DFT results

compound & space group & functional & result & experiment \\
\hline
Au5Ta & C2/m & DFT (r2SCAN) & mean net atomic charge of Ta from Bader analysis 1.40 e; mean net atomic charge of Au from Bader analysis -0.28 e & - \\
PbN2Br2 & C2/m & r2SCAN+rVV10 shifted to the HSE06 gap & refractive index at 589 nm nearly normal to the ab plane 1.94; RI at 589 nm (along b) 2.02; RI at 589 nm (vibration direction 9° from a) 2.06 & - \\
Al2GaAs3 & Cc & DFT (r2SCAN) & mean net atomic charge of Ga from Bader analysis 0.78 e; mean net atomic charge of Al from Bader analysis 2.08 e; mean net atomic charge of As from Bader analysis -1.65 e & - \\
Ir3W2V & Pmmm & DFT (r2SCAN) & perceptual lightness L* 81; redness (a*) -2; color parameter b* -2; chroma (C*_ab) 3 & - \\
PaCe2Tl2S6 & C2/m & r2SCAN+rVV10 & on-site magnetic moment m_Ce 1.00 μB; on-site magnetic moment m_Pa 0.87 μB & - \\
Cs2SnS3 & C2/m & r2SCAN+rVV10 & E above hull 0.0 meV atom⁻¹; atomization energy per atom 3.54 eV per atom; D_calc 3.73 g/cc; ΔH_f (incl. SOC) -1.159 eV per atom & - \\
rhombohedral FeF3 & R-3c & r2SCAN+U & pressure coefficient of the band gap dE_g/dP -50.3 meV/GPa; calculated change in band gap per unit volumetric strain 0.91 eV; calculated change in the smallest direct energy gap per unit volumetric strain 0.91 eV; log-log slope of magnetic moment versus volume -0.01; modulus of hydrostatic compression 18.0 GPa & bulk modulus = 12 GPa (powder, high-pressure energy-dispersive X-ray diffraction) \\
Co2S3 & R-3c & DFT (r2SCAN) & C11 275 GPa; C12 77.4 GPa; C13 96.8 GPa; C33 213 GPa; C44 118 GPa; C14 -14.6 GPa & - \\